Computed values

At the r²SCAN level, Li2Ge4O9 (Pca21) shows an atomic volume of 11 A^3/atom. When Li2Ge4O9 (Pca21) is measured, the volume is 11.36 Å³/atom (150 K, diffraction).